crystal; symmetry; system; experimental value; functional; remark; result
RhAsS; Pca21; -; -; r²SCAN; -; ΔE_f -0.74 eV per atom
BiSe2; C2/m; -; -; the learned potential PET-MAD, at its own relaxed structure and not DFT's; -; "MLIP-relaxed volume 29.11 Å3/atom; formation energy from a machine learning potential at its own optimized geometries -0.328 eV per atom; energy relative to competing phases from a machine-learning potential at its own optimized geometries 36 meV per atom"
NaNbS2; P-6m2; -; -; HSE; -; theoretical band-gap energy 1.02 eV
trigonal technetium; P-3m1, no. 164; -; Tc (P63/mmc): volume 14.30 Å³/atom (diffraction); r2SCAN+rVV10; -; mean atomic volume 14.2 Å3/atom
tetragonal calcium cadmium silicide (Ca2Cd5Si); P4/mmm, no. 123; -; -; GGA-PBEsol; -; magnetic moment per atom 0.00 μ_B/atom
tetragonal magnesium indium telluride; I-4, no. 82; -; -; r²SCAN; -; static dielectric constant κ 10.2
orthorhombic silver gold bromide (AgAu2Br3); Cmme, no. 67; -; -; r²SCAN; -; "m*_DOS,e 0.50 m0; lightest principal electron mass 0.40 m0; m*_e along the heaviest axis 0.68 m0; splitting between the lowest and next conduction bands at the conduction band minimum 1.00 eV; hole DOS mass 0.54 m0; hole effective mass in the lightest direction 0.36 m0"
trigonal InSb2Se4Br; P3m1, no. 156; -; -; r2SCAN+rVV10; -; magnetic moment per atom 0.00 μ_B/atom
orthorhombic hafnium tantalum nitride (Hf2TaN4); Cmmm, no. 65; -; -; GGA-PBE; -; ΔE_f -1.36 eV per atom
cubic In2RbAsF6; F-43m, no. 216; -; -; r2SCAN+rVV10; -; ΔE_f -2.10 eV per atom
Cs2Ti3O7; P-421m; gap: G0W0; -; the Bethe-Salpeter equation (on r2SCAN's bands); -; "E_b^BSE (lowest singlet exciton) 1.865 eV; energy difference ΔE between the first non-dark singlet state and the lowest singlet state 0.000 meV"
hexagonal CaPt3Al2 intermetallic; P6/mmm, no. 191; -; -; GGA-PBE; -; magnetic moment per atom 0.00 μ_B/atom
B2 OsTi; Pm-3m, no. 221; -; -; r2SCAN with the coupling to phonons; -; electronic specific heat coefficient γ calculated with r2SCAN 0.84 mJ/(mol K²)
orthorhombic lithium copper hafnium sulfide (LiCuHfS3); Cmc21, no. 36; -; -; r²SCAN; -; "D_calc 5.42 g/cm3; formation energy with respect to competing phases 67 meV per atom; cohesion energy 4.76 eV per atom"
tetragonal TaNi2Pt intermetallic; I4/mmm, no. 139; -; -; r²SCAN; -; ΔE_f -0.48 eV per atom
Mg4Cd2In2Te; P-3m1; -; -; r2SCAN, from the optical spectrum; -; ħω_p (Drude) 5.16 eV
tetragonal sodium cobalt arsenide (NaCoAs); P4/nmm, no. 129; -; -; r²SCAN; the magnetic order is undecided; "highest magnetic moment on any atom 1.16 Bohr magnetons; volume magnetization μ_0M 0.00 T; magnitude of the spin polarisation of the Fermi-level density of states 0.0 %; E(lowest non-FM order) − E(FM) -1.2 meV per magnetic atom"
triclinic magnesium pyroborate; -; -; -; DD-r2SCANH; -; theoretical band-gap energy 9.51 eV
trigonal lithium scandium selenide (LiScSe2); P3m1, no. 156; -; -; r²SCAN; -; ΔE_f -1.80 eV per atom
tetragonal uranium nickel boride (UNi2B2); I4/mmm, no. 139; -; -; r²SCAN; -; ΔE_f -0.32 eV per atom
hexagonal Zr6RuBi2 intermetallic; P-62m, no. 189; -; -; r²SCAN; -; magnetic moment per atom 0.00 μ_B/atom
monoclinic niobium rhodium boride (NbRh2B2); Cc, no. 9; -; -; r²SCAN; -; ΔE_f -0.61 eV per atom
Cu4GeS4; P21/c; -; -; r2SCAN+rVV10; -; mean atomic volume 17.1 Å3/atom
rock-salt scandium antimonide; -; -; bulk modulus 58 GPa; r2SCAN+rVV10; -; "bulk modulus (K) 73 GPa; shear modulus μ 42 GPa; elastic modulus 106 GPa"
CaPbBi2; P4/mmm; -; -; r2SCAN+rVV10; -; ΔE_f -0.44 eV per atom
rhombohedral yttrium zirconium nitride (YZrN2); R-3m, no. 166; -; -; r2SCAN, for the best-conducting or the mean polarisation; -; lowest plasmon energy for the most conductive or the average polarisation 2.38 eV
hexagonal CaNaBO3; P63/m, no. 176; -; -; r²SCAN; -; magnetic moment per atom 0.00 μ_B/atom
BaYbIn2Sn2; P-6m2; -; -; r²SCAN; -; ΔE_f -0.63 eV per atom
rhombohedral lithium hexafluoroarsenate; R-3, no. 148; gap: G0W0; -; the Bethe-Salpeter equation (on r2SCAN's bands, from G0W0's gap); -; theoretical E_opt (lowest bright exciton, QP gap from G0W0) 8.92 eV
cubic Li2MgAl intermetallic; F-43m, no. 216; -; -; r²SCAN; -; r2SCAN resistivity of a square wire of width 8 nm at 300 K 21.3 μΩ cm
orthorhombic LaNi2Al5 intermetallic; Immm, no. 71; -; -; r²SCAN; -; magnetic moment per atom 0.00 μ_B/atom
cubic NaInPb6 intermetallic; Fm-3m, no. 225; -; -; r²SCAN; -; mean atomic volume 29.8 Å3/atom